Calculated properties

1. hexagonal Y₂InP₃ in P6̄m2: PBEsol atomic volume 22 A^3/atom
2. scheelite lanthanum orthoniobate, (001) in-plane biaxial strain of +1.5%: rVV10 theoretical direct band gap 4.128 eV [lab value: unstrained LaNbO4 (monoclinic fergusonite, C2/c): band gap 4.35 eV (powder, UV-vis diffuse reflectance)]
3. trigonal HfNb₂V₃N₆ in P3m1, -1% uniaxial strain parallel to [112̄0]: PBE density of states within about 0.4 eV of the Fermi energy 0.383 states/eV per atom, strain energy 1.472 meV atom⁻¹, tension-positive uniaxial stress -4.754 GPa
4. triclinic ordered Ta₀.₅Nb₀.₅Sb in P1, P1 ordering, 69% unlike pairs: MS2 (remark: doubtful: it includes the strain energy of another functional's geometry) formation energy per atom -0.2 eV/atom
5. tetragonal Na₂SrSiS₄ in I4̄: r2SCAN total energy with respect to the I4̄2m-ordered phase 87.78 meV atom⁻¹
6. SnPtS4 in P2/m, +2% biaxial strain in the (100) plane: PBE+D3(BJ) distance from tin to the furthest atom in its first coordination sphere 2.602 Å, perpendicular strain ε_⊥ along the (100) normal -3.100 %
7. Ga2PAs in C2, on the lattice of In2PAs: PBE ⟨d_NN⟩ 2.610 Å, Ga-site bond length averaged over the 4 nearest neighbours 2.630 Å
8. V2WMoTe8 in P3m1, -1% biaxial strain in the (0001) plane: rev-vdW-DF2 net spin moment 0.1 Bohr magnetons per atom
9. Co3NiSi8 in R-3m, +2% biaxial strain in the (10-10) plane: PBE length of lattice vector a 3.764 Å, c-axis lattice parameter 38.01 Å, volumetric mass density 4.828 g/cc, ⟨d_NN⟩ 2.319 Å, minimum first-shell coordination distance d_min of Co 2.303 Å, distance from cobalt to the furthest atom in its first coordination sphere 2.368 Å
10. tetragonal Cd₇Sn in P4/mmm: LDA density of states within about 0.2 eV of the Fermi energy 0.334 states/eV per atom
11. rhombohedral ordered K₀.₅Na₀.₅F in R3̄m, under +2.25% shear between [112̄0] and [0001]: PBEsol ⟨d_NN⟩ 2.415 Å, minimum first-shell coordination distance d_min of F 2.362 Å, distance from fluorine to the furthest atom in its first coordination sphere 2.615 Å
12. rhombohedral ScAl₃O₆ in R32, R32 ordering, 50% unlike pairs: SevenNet-0 (machine-learned potential) transverse sound velocity v_t of the polycrystalline aggregate 5.218 km/s, Debye temperature (elastic) 816.9 K
13. cubic BaMgZrTiO₆ in F4̄3m: MACE-MPA-0 (machine-learned potential) formation energy per atom -2.9 eV/atom
14. ordered W₀.₅Mo₀.₅Se₂, atomically thin sheet, in-plane ε_xx = ε_yy = +2%: PBE electron effective mass m* 0.39 m0
15. ordered PtS₀.₅Se₁.₅, atomically thin sheet: PBEsol (remark: doubtful) valence band maximum below the vacuum level 5.6 eV
16. orthorhombic PbSiCSn in Pmn2₁: MACE-MPA-0 (machine-learned potential) bulk modulus B 35 GPa